First-principles data

crystal, space group, case, method, result, lab value
TiO2, Pnma, "(010) surface, 3.7 Å film", DFT-LDA, calculated band gap 3.52 eV, "bulk TiO2 (anatase, I41/amd): band gap = 3.14 eV (powder, single-beam photoacoustic spectroscopy)"
cubic zirconium nitride, -, "(110) surface plane, 4.8 Å film", DFT (PBEsol), mean distance to the nearest neighbour 2.208 Å; distance between the film's outermost nuclei 3.078 Å; shortest distance between two atoms 2.190 Å, -
Ba3ZrSn2O9, P4/mmm, "N substituting for O (site 1 of 4), 1 in 18", DFT (PBEsol), net spin moment of the cell 1.001 μB, -
ZrMoN2, P-6m2, "(11-20) surface, 6.0 Å film", PET-MAD-S 1.6 (machine-learned potential), surface energy 1.84 J/m², -
PbSi3GeC5, R3m, -, DFT (PBEsol), energy of formation 0.36 eV per atom, -
vacancy-ordered double perovskite Rb2PtCl6, Fm-3m, "Se substituting for Cl, 16.7% Se", DFT (PBE), net spin moment of the cell 1 μB; largest spin moment on one atom 0.428 μB, -
ordered PbS0.8Se0.2, R-3m, "(11-20) surface plane, 4.2 Å film", MACE-MPA-0 (machine-learned potential), surface energy 0.16 J/m², -
YbBiSb, Amm2, "point defect Ge_{Sb} (next to 4 Bi, 2 Sb and 6 Yb), 1 in 12", SevenNet-0 (machine-learned potential), substitution energy 0.46 eV, -